Crystal & Symmetry & Method & Result & experimental value \\
\hline
wurtzite GaAs & - & DFT (PBE) & C33 138.7 GPa; C44 32.38 GPa; isotropic Poisson ratio (VRH) 0.231; Vickers hardness (empirical model) 6.034 GPa; vL (polycrystal) 4.749 km/s; vt (polycrystal) 2.810 km/s & GaAs (F-43m): nanoindentation hardness 8.4 GPa, longitudinal speed of sound 5.24 km/s, transverse speed of sound 3.35 km/s (300 K); GaAs (sphalerite, F-43m): Poisson's ratio 0.29 \\
hexagonal diamond Sn & P63/mmc, no. 194 & DFT (PBEsol) & C33 88.16 GPa; C44 18.61 GPa; isotropic Poisson ratio (VRH) 0.271; Vickers hardness (empirical model) 3.457 GPa; vL (polycrystal) 3.588 km/s; vt (polycrystal) 2.011 km/s & Sn (I41/amd): Poisson's ratio 0.36, longitudinal speed of sound 3380 m/s (293 K), transverse speed of sound 1.67 km/s (polycrystal, 295 K); Sn (phase not stated): microindentation hardness 7.1 kgf/mm² (projected-area hardness from both Knoop diagonals, 0.98 N load, high-purity metal, Knoop indenter) \\
hcp Ru & P63/mmc, no. 194 & DFT (PBEsol) & C33 714.2 GPa; C44 207.9 GPa; isotropic Poisson ratio (VRH) 0.238; vL (polycrystal) 7.116 km/s; vt (polycrystal) 4.172 km/s; Debye temperature (elastic) 581.2 K & C33 624 GPa (hcp, 300 K), C44 181 GPa, Poisson's ratio 0.25 (hcp, 298 K, annealed), longitudinal speed of sound 6.534 km/s (298 K), transverse speed of sound 3740 m/s, or 3.74 km/s (hcp), Debye temperature 600 K (hexagonal) \\
2H-SiC & P63mc, no. 186 & DFT-LDA & C33 563.7 GPa; C44 153.9 GPa; isotropic Poisson ratio (VRH) 0.178; Vickers hardness (empirical model) 28.63 GPa; vL (polycrystal) 12.18 km/s; vt (polycrystal) 7.624 km/s & SiC (4H, P63mc): Poisson's ratio 0.14 (single crystal, 298 K); SiC (phase not stated): Vickers hardness 25 GPa (typical engineering ceramic), longitudinal speed of sound 11.94 km/s (ceramic, sintered, 3.16 g/cm3), transverse speed of sound 7.54 km/s (ceramic, armour-grade tile, density 3.152 g/cm3, ultrasonic) \\